Computed values

Q: What does HSE give for Ti$_4$AlSiN$_2$ in P$\bar{6}$m2?
A: The calculated E$_g$ is 0.0 eV.

Q: What does HSE give for the (11-20) surface of AuCoS2 in P63/mmc (5.0 Å film)?
A: The calculated E$_g$ is 0.6 eV.

Task: estimate the r²SCAN result for In2Al3PAs4 in Cm.
Answer: calculated E$_g$ 1.5 eV

Task: estimate the HSE result for the (1 0 0) face of Al$_5$P$_3$Sb$_2$ in Imm2 (8.1 Å film).
Answer: calculated E$_g$ 1.8 eV

Q: What does GGA-PBEsol give for the (0 1 0) face of MnFe$_7$ in Cmmm (7.9 Å film)?
A: The calculated E$_g$ is 0.0 eV.

Task: estimate the vdW-DF result for the (110) surface of Zr2N in I41/amd (7.9 Å film).
Answer: calculated E$_g$ 0.0 eV

Task: estimate the GGA-PBEsol result for the (001) surface of CoNi4 in I4/m (5.2 Å film).
Answer: calculated E$_g$ 0.0 eV

Q: What does HSE12s give for a two-dimensional crystal of Sb$_2$S$_3$ in P$\bar{1}$ (1 layer)?
A: The calculated E$_g$ is 3.1 eV.
Experiment gives bulk Sb2S3 (Pnma) a band gap of 1.78 eV (298 K, direct).

Task: estimate the HISS result for the (010) surface of Hf2Mo3Ge4 in P21/c (10.2 Å film).
Answer: calculated E$_g$ 0.0 eV

Task: estimate the MGGAC result for Ag$_4$In$_2$SbAsSe$_8$ in Cm.
Answer: calculated E$_g$ 1.7 eV

Task: estimate the HISS result for the (001) surface of Ti2Te in I4/mmm (13.1 Å film).
Answer: calculated E$_g$ 0.0 eV

Q: What does GGA-PBEsol give for the (10$\bar{1}$0) face of NaHoS$_2$ in R$\bar{3}$m (4.5 Å film) (remark: not the ground state)?
A: The calculated E$_g$ is 0.0 eV.

Q: What does optPBE-vdW give for a (101) film of PdAuAl4 (about 14 Å thick ({111} on the underlying cubic axes), with In for the outermost Al)?
A: The calculated E$_g$ is 0.0 eV.

Q: What does r²SCAN give for the (110) surface of Ba4P2O in Cmce (13.0 Å film)?
A: The calculated E$_g$ is 1.2 eV.

Task: estimate the GGA-PBEsol result for LiI in P63mc.
Answer: calculated E$_g$ 4.3 eV
Measurements on LiI (P63mc) find an optical gap of 6.12 eV (film, exciton spectrum).

Q: What does HSE give for CoNi$_2$Au$_6$Ga$_6$ in R3?
A: The calculated E$_g$ is 0.0 eV.

Q: What does HSE give for Rb2NaIrBr6 in P-3m1?
A: The calculated E$_g$ is 3.2 eV.

Q: What does r²SCAN give for the (1 1 0) face of Ti$_2$WCu in P4/mmm (4.5 Å film)?
A: The calculated E$_g$ is 0.0 eV.

Task: estimate the GGA-PBEsol result for Cu2CdSnS4 in C2.
Answer: calculated E$_g$ 0.0 eV
In the lab, Cu2CdSnS4 (tetragonal, I-42m) shows a band gap of 1.4 eV.

Task: estimate the HSE result for a (10-10) film of MgRh2 (about 13 Å thick, with Cd for the outermost Mg).
Answer: calculated E$_g$ 0.0 eV

Q: What does r²SCAN give for the (11$\bar{2}$0) face of Cd$_4$ZnSTe$_4$ in R3m (6.6 Å film)?
A: The calculated E$_g$ is 1.9 eV.

Task: estimate the HSE result for a (10$\bar{1}$0)-oriented slab of Be$_3$N$_2$ (about 7 Å thick, with Mn for the outermost Be) (remark: doubtful: the result may owe much to the strain of another method's geometry).
Answer: calculated E$_g$ 1.1 eV

Q: What does HSE give for SrAg$_2$GaGe in I4mm?
A: The calculated E$_g$ is 0.0 eV.

Task: estimate the r2SCAN+D3(BJ) result for a two-dimensional crystal of SnHgSe$_2$ in R3m (3 layers).
Answer: calculated E$_g$ 0.0 eV